Calculated properties

RbAgBi2O4 (C2/m) by r2SCAN → volume 21.0 Å³ per atom
orthorhombic Ba2SiO4 (Pnma) by r2SCAN → volume 16.0 Å³ per atom [experiment: volume 15.84 Å³/atom (diffraction)]
Li18PdTa17O36 (P3m1) by r2SCAN → volume 9.6 Å³ per atom
RbRe3As2 (C2/m) by PBEsol → volume 20.7 Å³ per atom
Ag3GeS4 (I-42m) by r2SCAN+rVV10 → volume 22.0 Å³ per atom
Y2NiGaSn5 (Amm2) by r2SCAN → volume 23.8 Å³ per atom
Na2BeB2O5 (C2/c) by r2SCAN → volume 10.3 Å³ per atom [experiment: volume 10.51 Å³/atom (293 K, diffraction)]
SrNiAl4 (Pmma) by r2SCAN → volume 19.1 Å³ per atom